First-principles data

DFT (PBE) predicts that HfTi2W3N6 (P3m1) (+2% biaxial strain in the (0001) plane) has an electronic DOS in a window of about ±0.4 eV centered on the Fermi energy of 0.406 states/eV per atom.

DFT (LDA) predicts that Ga3PSb2 (P3m1) has an electronic DOS in a window of about ±0.2 eV centered on the Fermi energy of 0.045 states/eV per atom.

DFT (r2SCAN) gives InBP2 (#156) (+1% uniaxial strain along [0001]) an electronic DOS in a window of about ±0.2 eV centered on the Fermi energy of 0.060 states/eV per atom, an E_strain of 1.473 meV atom⁻¹ and a uniaxial stress σ (positive in tension) of 2.486 GPa.

PET-OMat-S (machine-learned potential) gives Ga2Al2Sb3As (Pm) a formation energy per atom of -0.20 eV/atom.

MACE-MPA-0 (machine-learned potential) predicts that ZrCrN2 (P-3m1) (remark: not the ground state; without LO-TO splitting) has a highest optical phonon frequency at Γ of 477 1/cm.

PET-OMat-S (machine-learned potential) predicts that ScFe5Sn2C2 (#139) (remark: not the ground state) has a formation energy per atom of 0.00 eV/atom.

PET-OMat-S (machine-learned potential) predicts that GaSb has a H_V (empirical estimate) of 4.515 GPa, a longitudinal wave speed c_L in a polycrystal of 4.018 km/s, a polycrystalline transverse sound velocity of 2.376 km/s and an elastic-constant Debye temperature T_D of 252.1 K. In experiments on GaSb (F-43m), the Vickers hardness is 4.2 GPa (sphalerite), the longitudinal speed of sound is 4.26 km/s (298 K), the transverse speed of sound is 2.52 km/s and the Debye temperature is 269 K.

GW (G₀W₀@LDA) predicts that cubic PbTiO3 has a computed bandgap energy of 2.81 eV.

DFT (LDA) gives Pb2SnS2Se (Imm2) (+3% biaxial strain in the (001) plane) an atomic volume of 25.8 A^3/atom.

DFT (LDA) gives ordered ScIn0.5Ga0.5S3 (#8) (+2% biaxial strain in the (001) plane) a conduction-band effective mass of 0.82 m_e.

r2SCAN+rVV10 gives CrZrCN (R3m) (-1% biaxial strain in the (0001) plane) (remark: not the ground state; doubtful) an E_strain of 3.983 meV atom⁻¹ and a ⟨σ_∥⟩ (tension positive) of -5.652 GPa.

DFT (PBEsol) predicts that PbZrO3 (#99) has a computed E_g^dir of 2.583 eV.

HSE06@PBE gives ordered AlP0.5As0.5 (#160) (+1.5% biaxial strain in the (0001) plane) a computed bandgap energy of 2.10 eV.

DFT (PBE) predicts that ordered MgGe0.5Si0.5O3 (#146) has an atomic volume of 9.5 A^3/atom.

HSE06@PBE predicts that In4AlGaSe3S3 (#8) (+1% biaxial strain in the (001) plane) has a computed bandgap energy of 1.82 eV.

PET-MAD-S 1.6 (machine-learned potential) predicts that Ga2AlAs3 (P-4m2) (+4.5% biaxial strain in the (110) plane) has an E_strain of 28.75 meV atom⁻¹ and a ⟨σ_∥⟩ (tension positive) of 4.383 GPa.

HSE06@PBE predicts that YGa2N3 (#156) has a computed bandgap energy of 2.24 eV.

MACE-MPA-0 (machine-learned potential) predicts that GePbC (#156) has a lowest ω_opt(Γ) (< 0 if imaginary) of 23.15 1/cm.

DFT (PBE) gives α-Fe2O3 (R-3c) (+4.5% biaxial strain in the (0001) plane) an atomic volume of 10.7 A^3/atom. In the lab, unstrained Fe2O3 (R-3c) shows a volume of 10.09 Å³/atom (diffraction).

DFT (LDA) predicts that MoSSe (#186) (+1.6% uniaxial strain along [1-100], other dimensions held) (remark: without LO-TO splitting) has a highest optical phonon frequency at Γ of 444 1/cm. In experiments on MoSSe (Janus 2H-type monolayer, P3m1), the highest zone-centre phonon is 444 cm⁻¹ (monolayer, 10 K, Raman).

Buckingham (force field) predicts that TiO2(B) (C2/m) (-2% uniaxial strain along [010]) has an E_strain of 4.602 meV atom⁻¹ and a uniaxial stress σ (positive in tension) of -6.241 GPa.

MACE-MPA-0+D3(BJ) (machine-learned potential) gives BC2N (P2221) (+1% uniaxial strain along [001]) an E_strain of 1.030 meV atom⁻¹ and a uniaxial stress σ (positive in tension) of 5.580 GPa.

PBEsol0 gives AlBN2 (#187) (at 4 GPa) a computed bandgap energy of 3.79 eV.

DFT (PBE) gives VN (#225) an atomic volume of 8.7 A^3/atom. Experiment gives VN (Fm-3m) a volume of 8.77 Å³/atom (diffraction).